Compound  Symmetry  Case  Method  Remark  Highest zone-center phonon frequency [cm⁻¹]  experiment
CdZnSSe  Pmc2_1  [010] axis strained uniaxially by +2.4%  GGA-PBEsol  without LO-TO splitting  279  -
PtAl2  Fm-3m  with the lattice vectors of PtIn2  GGA-PBEsol  without LO-TO splitting  174  -
MgZnGe2O6  Pmc2_1  -  SevenNet-l3i5+D3(BJ) (machine-learned potential)  without LO-TO splitting  720  -
KNaSe  F-43m  -  MACE-MPA-0 (machine-learned potential)  without LO-TO splitting  147  -
InAlP2  P3m1  -  GGA-PBEsol  without LO-TO splitting  411  -
CaCdZnTe3  P3m1  -  SevenNet-0+D3(BJ) (machine-learned potential)  without LO-TO splitting  218  -
In4Te2SeS  P3m1  -3% biaxial strain in the (0001) plane  PBE+D3(BJ)  without LO-TO splitting  251  -
SnGeSe2  -  sheet, +2% uniaxial strain along a shortest lattice vector, other dimensions held  GGA-PBE  without LO-TO splitting  221  -
B2 RuAl  -  +2.4% [110] uniaxial strain, lateral dimensions fixed  GGA-PBE  without LO-TO splitting  310  -
BiSeBr  Pnma  with the lattice vectors of BiSBr  r2SCAN+D3(BJ)  without LO-TO splitting  197  BiSeBr (Pnma): highest zone-centre phonon 180 cm⁻¹ (film, Raman)
GaAl2Sb3  P3m1  (10-10) biaxial strain, ε_∥ = +2.4%, ε_⊥ = 0  PET-OMAD-S+D3(BJ) (machine-learned potential)  without LO-TO splitting  315  -
HfTaC  P3m1  -  SevenNet-l3i5 (machine-learned potential)  without LO-TO splitting  557  -